Calculated properties

When BaPbTi2O6 in #25 ((010)-plane biaxial strain: +0.8%) is calculated with DFT (PBE) (remark: doubtful: it relaxed to a cell whose proportions differ from the given one's by over 8%), the mean atomic volume is 14.1 Å³/atom.

We ran r2SCAN meta-GGA on RuNiCuAl3 in #38 and found that its mean atomic volume is 12.6 Å³/atom.

We ran rVV10 on palladium ditelluride in #164 (under 6 GPa pressure) and found that its mean atomic volume is 24.1 Å³/atom. Measurements on PdTe2 (P-3m1) at ambient pressure find a volume of 23.90 Å³/atom (113 K, diffraction).

When CoAgAl2 in P4mm is calculated with MACE-MPA-0 (machine-learned potential), the mean atomic volume is 14.4 Å³/atom.

We ran DFT (PBEsol) on CdIn2S4 in Aem2 and found that its mean atomic volume is 25.1 Å³/atom. As measured, CdIn2S4 (Fd-3m) has a volume of 22.48 Å³/atom (diffraction).

When bcc lead is calculated with r2SCAN meta-GGA, the mean atomic volume is 30.8 Å³/atom. As measured, Pb (Fm-3m) has a volume of 30.33 Å³/atom (diffraction).

When KNi2Se2 in I4/mmm (-1% biaxial strain in the (001) plane) is calculated with PET-MAD-S 1.6 (machine-learned potential), the mean atomic volume is 19.9 Å³/atom. Measurements on unstrained KNi2Se2 (I4/mmm) find a volume of 20.49 Å³/atom (diffraction).

When Mg4SSeTe2 in P4/mmm is calculated with DFT (PBE), the mean atomic volume is 23.2 Å³/atom.

We ran DFT (PBEsol) on TaAl5 in R-3c and found that its mean atomic volume is 16.0 Å³/atom.

We ran DFT (PBE) on gold(I) bromide in #141 (under 4 GPa pressure) and found that its mean atomic volume is 26.0 Å³/atom. When AuBr (I41/amd) at ambient pressure is measured, the volume is 27.85 Å³/atom (diffraction).

We ran PET-MAD-S 1.6 (machine-learned potential) on TlNbSi2 in #186 and found that its mean atomic volume is 19.9 Å³/atom.

When Cu3PBi in Pmm2 is calculated with DFT (PBEsol), the mean atomic volume is 17.5 Å³/atom.

When ordered Hf0.5Zr0.5Si0.5Ge0.5 in #51 is calculated with DFT (PBE), the mean atomic volume is 18.6 Å³/atom.

When BaTiO3 in I4/m is calculated with DFT (PBE), the mean atomic volume is 15.7 Å³/atom. As measured, BaTiO3 (R3m) has a volume of 12.84 Å³/atom (diffraction).

When wurtzite magnesium telluride ((11-20)-plane biaxial strain: -1%) is calculated with PET-MAD-S 1.6 (machine-learned potential), the mean atomic volume is 33.5 Å³/atom. Experiment gives unstrained MgTe (P63mc) a volume of 33.00 Å³/atom (diffraction).

We ran DFT (PBEsol) on PbCdSnTe3 in #8 (+1.5% uniaxial deformation along [100]) and found that its mean atomic volume is 30.7 Å³/atom.

We ran DFT (PBE) on Zr2CrB2 in #127 (remark: not the ground state) and found that its mean atomic volume is 13.1 Å³/atom.

We ran PBEsol+SOC on ordered Sn0.5Ge0.5 in #119 (under 4 GPa pressure) and found that its mean atomic volume is 21.5 Å³/atom.

When bcc tantalum is calculated with DFT (PBE), the mean atomic volume is 18.2 Å³/atom. Experimentally, Ta (Im-3m) has a volume of 18.01 Å³/atom (diffraction).

We ran DFT (PBEsol) on TaCu in P-6m2 and found that its mean atomic volume is 15.0 Å³/atom.

When FeCo7 in #35 (-2% uniaxial deformation along [010]) is calculated with MACE-MPA-0 (machine-learned potential), the mean atomic volume is 10.9 Å³/atom.

We ran DFT (PBE) on La2CoZn8 in #123 and found that its mean atomic volume is 20.6 Å³/atom.

When ordered PbS0.5Se0.5 in #115 is calculated with DFT (PBEsol), the mean atomic volume is 36.9 Å³/atom.

When Pb2Sn2S3Se in Pm is calculated with DFT (PBEsol), the mean atomic volume is 25.3 Å³/atom.